Within BLYP, Mg4NiPdAl2 (P-6m2) (1/1 SL) is found to have a calculated band-gap energy of 0.00 eV. TiW2N (P4/nmm) was studied in HSEsol, where its calculated band-gap energy equals 0.00 eV. Within DFT (PBEsol), V2Ru2CoNiPt2 (Pmmm) (2 + 2 superlattice) is found to have a calculated band-gap energy of 0.00 eV. Within DFT-LDA, ordered Ca3Sn0.5Ge0.5O (P4/mmm) (1/1 SL) is found to have a calculated band-gap energy of 0.00 eV. ScGa2 (P6/mmm) was studied in DFT (PBEsol), where its calculated band-gap energy equals 0.00 eV. Within DD-r2SCANH, chalcopyrite ZnSiAs2 (I-42d) is found to have a calculated band-gap energy of 1.79 eV. Experimentally, it has a band gap of 1.74 eV (experimental pseudodirect gap quoted from Landolt-Börnstein). ruthenium dinitride (Pnnm) was studied in DFT-LDA, where its calculated band-gap energy equals 0.00 eV. CaMgLa2Ga8 (P-4m2) (1/1 SL) was studied in HSE12, where its calculated band-gap energy equals 0.00 eV. Within DFT (PBEsol), Sr3MgSe4 (P4/mmm) is found to have a calculated band-gap energy of 1.86 eV. Within DFT-LDA, MoRuSi (Pnma) is found to have a calculated band-gap energy of 0.00 eV. Within HSE12s, CaAu2Sn2 (C2/m) is found to have a calculated band-gap energy of 0.00 eV. Within DFT (PBEsol), Ta3Ga (Cmcm) is found to have a calculated band-gap energy of 0.00 eV. Within DFT (PBEsol), ordered V3Al0.5Ga0.5 (P-4m2) (2/2 SL) is found to have a calculated band-gap energy of 0.00 eV. Within r2SCAN meta-GGA, monoclinic barium bismuthate (C2/m) is found to have a calculated band-gap energy of 0.26 eV. Within vdW-DF3-opt1, hexagonal close-packed tin is found to have a calculated band-gap energy of 0.00 eV. In the lab, Sn (α) shows a band gap of 0.0 eV (0 K, direct). Within DFT (PBEsol), Sr4RhAu (Pmmn) (2/2 SL) is found to have a calculated band-gap energy of 0.00 eV. TiNbMoCu (Pmmm) (1 + 1 superlattice) was studied in DFT (PBEsol), where its calculated band-gap energy equals 0.00 eV. Within v2-sregTM, Hf2Ti2In (Pmmm) (1 + 1 superlattice) is found to have a calculated band-gap energy of 0.00 eV. BeMg2SSe2 (Imm2) was studied in GW (G0W0@HSE06), where its calculated band-gap energy equals 4.56 eV. Within DFT-LDA, Po3P2 (R-3m) is found to have a calculated band-gap energy of 0.00 eV. Within HSE06 hybrid DFT, Sr2MgZnP2F2 (P-4m2) (1 + 1 superlattice) is found to have a calculated band-gap energy of 2.37 eV. Rh2PtTi2Al2 (R3m) (1/1 SL) was studied in HISS+SOC, where its calculated band-gap energy equals 0.97 eV. Within B3PW91, zircon-type lutetium orthovanadate is found to have a calculated band-gap energy of 4.71 eV. In experiments on it, the band gap is 3.87 eV (luminescence excitation spectra). Within HSE06 hybrid DFT, Zr4RhFe (I422) is found to have a calculated band-gap energy of 0.00 eV. Within PBEsol+SOC, Fe2Co4ZnSi (P4/mmm) (1/1 SL) is found to have a calculated band-gap energy of 0.00 eV. Within DFT-LDA, CrFeIr6 (P4/mmm) (1/1 SL) is found to have a calculated band-gap energy of 0.00 eV. CuInSeS (Pmm2) (3/3 SL) was studied in BEEF-vdW, where its calculated band-gap energy equals 0.00 eV. In the lab, CuInSeS (alloy, I-42d) shows a band gap of 1.2 eV. Within DD-RSH-CAM, CdI2-type SiS2 (P-3m1) is found to have a calculated band-gap energy of 2.61 eV. Within r2SCAN+SOC, HfVSe4 (P-3m1) (2/2 SL) is found to have a calculated band-gap energy of 0.00 eV. Ti6TlInN2 (P4/mmm) (2/2 SL) was studied in DFT (PBEsol), where its calculated band-gap energy equals 0.00 eV. Within r2SCAN+rVV10, Fe2Pt3Co (P4/mmm) is found to have a calculated band-gap energy of 0.00 eV. Within DFT-LDA, Ni3HgAl2 (P4/mmm) is found to have a calculated band-gap energy of 0.00 eV.